| formula | symmetry | case | method | remark | result | measured |
|---|---|---|---|---|---|---|
| trigonal AlIn2N2Sb | P3m1, trigonal | - | DFT (PBEsol) | - | formation energy per atom -0.31 eV per atom | - |
| rhombohedral GaInO3 | R3c, rhombohedral | ε_biax = +3% in the (11-20) plane | PW91 | - | CBM effective mass 0.14 m_0 | - |
| monoclinic Ta2AlLaS8 | Cm, monoclinic | - | PET-OMat-S (machine-learned potential) | - | volume 24.2 A^3/atom | - |
| Cu2O | Pn-3m | +3% biaxial strain in the (001) plane | DFT (PBE) | - | volume 13.4 A^3/atom | unstrained Cu2O (Pn-3m): volume = 12.97 Å³/atom (diffraction) |
| trigonal ordered Mg0.5Zn0.5O | P3m1, trigonal | under uniaxial strain of -2% in the [0001] direction | DFT (PBEsol) | - | mean transverse normal strain 0.647 % | - |
| rhombohedral NiCoRu2Si8 | R3m, rhombohedral | at 8 GPa | DFT (PBE) | - | electronic density of states near the Fermi level (within about 0.4 eV) 0.336 states/eV per atom | - |
| orthorhombic ZnHgMgTe3 | Imm2, orthorhombic | under uniaxial strain of +2% in the [010] direction | DFT (PBEsol) | - | CBM effective mass 0.07 m_0 | - |
| cubic SnZrSr2O6 | Fm-3m, cubic | - | DFT (PBEsol) | without LO-TO splitting | highest-frequency Γ mode without LO–TO splitting 828 cm⁻¹ | - |
| SnGeN2 | Ima2 | +1.5% biaxial strain in the (001) plane | SevenNet-l3i5 (machine-learned potential) | - | volume 14.9 A^3/atom | - |
| orthorhombic CuCoFe2 | Cmmm, orthorhombic | - | MACE-MPA-0 (machine-learned potential) | - | volume 11.7 A^3/atom | - |
| hexagonal MgSnS2 | P-6m2, hexagonal | - | vdW-DF2 | - | directional harmonic mean hole mass ⟨1/m_h*⟩⁻¹ 2.094 m_0 | - |
| HfGe4SiN8 | C2/m | - | hybrid DFT (HSE06) | - | calculated smallest direct gap 2.168 eV | - |